| Compound | Space group | Case | Method | Remark | Result | observed |
|---|---|---|---|---|---|---|
| CuAu-ordered In0.5Ga0.5P | - | - | DFT-PBEsol | - | transverse speed of sound in a polycrystal 2.992 km/s; elastic Debye temperature 350.5 K | - |
| YInGa2Al2As6 | Cm | - | DFT-PBEsol | - | mean distance from the As site to its first shell of neighbours 2.530 Å | - |
| trigonal YLiOS | P3m1 | - | PBE0@PBE | - | calculated smallest direct gap 4.344 eV | - |
| trigonal GeBiSb3Te7 | P3m1 | - | rev-vdW-DF2 | - | lattice constant a 4.325 Å; lattice constant c 23.75 Å; density 6.649 g/cm³; mean distance to the nearest neighbour 3.043 Å; shortest distance from Sb to its first shell of neighbours 3.026 Å; longest distance from Sb to its first shell of neighbours 3.197 Å | - |
| cubic lithium fluoride | Fm-3m | +1.6% uniaxial strain along [001], other dimensions held | DFT (LDA) | without LO-TO splitting | highest zone-center phonon 353 cm⁻¹ | unstrained LiF (Fm-3m): highest zone-centre phonon 305.2 cm⁻¹ |
| monoclinic MgCo2V2O8 (magnesium cobalt vanadium oxide) | C2/m | - | DFT (r2SCAN) | - | magnetic moment 0.46 μB per atom | - |
| Cu3TaAs2I2 | Cmm2 | - | PW91 | - | electron effective mass 1.32 electron masses | - |
| cubic AlVO3 (aluminum vanadium oxide) | Pm-3m | - | hybrid DFT (HSE06) | - | magnetic moment 0.40 μB per atom | - |
| MoRuN2 | P3m1 | - | DFT (r2SCAN) | - | density of states within about 0.2 eV of the Fermi level 0.569 states/eV per atom | - |
| trigonal Te | P3121 | - | PET-OMat-S (machine-learned potential) | doubtful: it relaxed to a cell whose proportions differ from the given one's by over 8% | elastic constant C44 22.79 GPa; Poisson's ratio (Hill average) 0.295; longitudinal speed of sound in a polycrystal 2.570 km/s; transverse speed of sound in a polycrystal 1.387 km/s; elastic Debye temperature 140.6 K | C44 31.2 GPa (trigonal, single crystal), Poisson's ratio 0.33 (hexagonal), longitudinal speed of sound 2.61 km/s (hexagonal, 293 K), transverse speed of sound 1.41 km/s (polycrystal, 98% dense, ultrasonic pulse-echo), Debye temperature 153 K (low-temperature value) |
| orthorhombic ordered Zr0.25Ti0.75O2 | C222 | +2.4% shear strain between [100] and [010] | DFT-PBE | doubtful: the cells may differ in a second way, such as a distortion that only some of them made, so their differences needn't come from the stated change | mean distance to the nearest neighbour 1.937 Å | - |
| tetragonal LuSiGeNbO8 | I-4m2 | at 4 GPa | DFT-PBE | - | static dielectric constant 16.3 | - |
| cubic ordered ZnTe0.25Se0.75 | P-43m | - | PET-OMat-S (machine-learned potential) | - | formation energy -0.64 eV per atom | - |
| tetragonal Sr2RuTaO6 (strontium ruthenium tantalum oxide) | P4/mmm | +1.6% biaxial strain in the (001) plane | DFT-PBEsol | - | density of states within about 0.2 eV of the Fermi level 0.312 states/eV per atom; spin polarisation near the Fermi level -23.48 %; largest spin moment on one atom 0.737 μB; energy relative to the unstrained cell 8.471 meV/atom; mean in-plane stress, positive in tension 6.770 GPa | - |
| trigonal ordered ZrGe0.5Si0.5O4 | P3m1 | - | MACE-MPA-0 (machine-learned potential) | - | volume 24.6 Å³ per atom | - |
| Cs2S | P63/mmc | - | DFT-PBEsol | - | volume 36.3 Å³ per atom | Cs2S (Pnma): volume 39.93 Å³/atom (diffraction) |
| tetragonal Th2Ag intermetallic | I4/mcm | - | DFT-PBEsol | - | density of states within about 0.2 eV of the Fermi level 1.239 states/eV per atom; shear modulus (Hill average) 29.40 GPa; Young's modulus (Hill average) 78.83 GPa; elastic constant C11 120.3 GPa; elastic constant C12 70.47 GPa; elastic constant C13 60.96 GPa | - |
| monoclinic In4Ga3As3Sb4 | Cm | at 3 GPa | DFT (r2SCAN) | - | longest distance from In to its first shell of neighbours 2.784 Å; change in volume -4.953 % | - |
| trigonal GaIn2AsSb2 | P3m1 | - | DFT-PBE | - | lowest optical phonon at the zone centre (negative if imaginary) 34.09 cm⁻¹ | - |
| monoclinic B6N5P | Cm | - | GFN1-xTB (tight binding) | without LO-TO splitting | highest zone-center phonon 1311 cm⁻¹ | - |
| tetragonal Ti2HfCN2 | I4/mmm | -1.5% uniaxial strain along [001] | MACE-MPA-0 (machine-learned potential) | - | energy relative to the unstrained cell 4.141 meV/atom; uniaxial stress, positive in tension -8.541 GPa | - |
| CoAg2Cu | Pmm2 | at 6 GPa | WC | - | magnetic moment 0.39 μB per atom | - |
| trigonal HfZr2CN2 | P3m1 | - | DFT-PBE | - | volume 12.3 Å³ per atom | - |
| cubic barium boride | Pm-3m | - | DFT-PBEsol | - | longitudinal speed of sound in a polycrystal 8.680 km/s; transverse speed of sound in a polycrystal 5.534 km/s; elastic Debye temperature 815.3 K | Debye temperature 824 K |
| Rb5Cl4I | P4/mmm | - | DFT-PBEsol | doubtful: it includes the strain energy of another functional's geometry | formation energy -1.80 eV per atom | - |
| Sc2InGaO6 | R3 | R3 order with 23% unlike pairs | DFT-PBE | - | formation energy -2.58 eV per atom | - |
| tetragonal HfNiGe5 (hafnium nickel germanide) | P4/mmm | - | MACE-MPA-0 (machine-learned potential) | - | formation energy -0.02 eV per atom | - |
| orthorhombic W2Mg3 intermetallic | Fmmm | - | WC | - | calculated band gap 0.00 eV | - |
| trigonal CdGeNSb | P3m1 | - | PET-OMat-S (machine-learned potential) | - | bulk modulus 54 GPa | - |
| trigonal WCrN2 (tungsten chromium nitride) | P3m1 | on the lattice of WMoN2 | WC | doubtful | mean Fermi velocity 3.024 10⁵ m/s | - |
| gamma-TeO2 | P212121 | - | PBE0@PBE | - | calculated smallest direct gap 5.072 eV | TeO2 (alpha-TeO2 (paratellurite), P41212): smallest direct gap 3.79 eV (powder, diffuse reflectance spectroscopy) |
| CdZnSe2 | P3m1 | - | DFT-PBE | - | lowest optical phonon at the zone centre (negative if imaginary) 41.40 cm⁻¹ | - |